We ran r2SCAN on B2 TaRu [Pm-3m] and found that its volume per atom is 15.8 Å³/atom. In the lab, TaRu (Pm-3m) shows a volume of 16.19 Å³/atom (diffraction).
When TaW$_{2}$ [Fmmm, orthorhombic] is calculated with EAM (force field), the volume per atom is 16.4 Å³/atom.
When TaNbMo2P4 [Amm2] (-1.5% biaxial strain in the (001) plane) is calculated with MACE-MPA-0 (machine-learned potential), the volume per atom is 14.6 Å³/atom.
We ran r2SCAN on Ti$_{3}$Ta$_{3}$Ru$_{4}$Cu$_{2}$ [P$\bar{3}$m1, trigonal] ((0001)-plane biaxial strain: +2.4%) and found that its volume per atom is 15.3 Å³/atom.
We ran PBE+U on CaNi$_{2}$Pb$_{2}$O$_{7}$ [Cmc2$_{1}$, orthorhombic] and found that its volume per atom is 12.7 Å³/atom.
When PdSi [Pm$\bar{3}$m, cubic] (under an applied pressure of 1.5 GPa) is calculated with MACE-MPA-0 (machine-learned potential), the volume per atom is 14.1 Å³/atom. In the lab, PdSi (Pnma) at ambient pressure shows a volume of 14.65 Å³/atom (diffraction).
We ran PET-OMAD-S (machine-learned potential) on Li$_{2}$TaPO$_{6}$ [P4/m, tetragonal] and found that its volume per atom is 9.5 Å³/atom.
When ZnS [P6$_{3}$mc, hexagonal] (initial symmetry P63mc, configuration 1) is calculated with Stillinger-Weber (force field), the volume per atom is 19.7 Å³/atom. Measurements on ZnS (4-layer polytype, P63mc) find a volume of 19.81 Å³/atom (diffraction).
When Li2Fe3NbO8 [Cc] is calculated with PBE+U, the volume per atom is 10.8 Å³/atom.
When rock salt CdTe is calculated with MACE-MPA-0 (machine-learned potential), the volume per atom is 29.0 Å³/atom. When CdTe (F-43m) is measured, the volume is 34.01 Å³/atom (diffraction).
When PdNi$_{2}$ZnSb$_{4}$ [P2/m, monoclinic] ((100)-plane biaxial strain: +1.5%) is calculated with MACE-MPA-0 (machine-learned potential), the volume per atom is 20.1 Å³/atom.
We ran PBE on PbCd5Se6 [P3m1] and found that its volume per atom is 31.4 Å³/atom.
When AlN [P$\bar{6}$m2, hexagonal] is calculated with PBE, the volume per atom is 9.0 Å³/atom. In experiments on AlN (P63mc), the volume is 10.43 Å³/atom (diffraction).
We ran PBE on VNbCP [P$\bar{6}$m2, hexagonal] ((10$\bar{1}$0)-plane biaxial strain: -2.4%) and found that its volume per atom is 12.1 Å³/atom.
We ran r2SCAN on zinc blende GaBi and found that its volume per atom is 31.9 Å³/atom.
We ran PBE on ordered AsGa$_{0.75}$Al$_{0.25}$N$_{2}$ [P$\bar{4}$, tetragonal] and found that its volume per atom is 12.9 Å³/atom.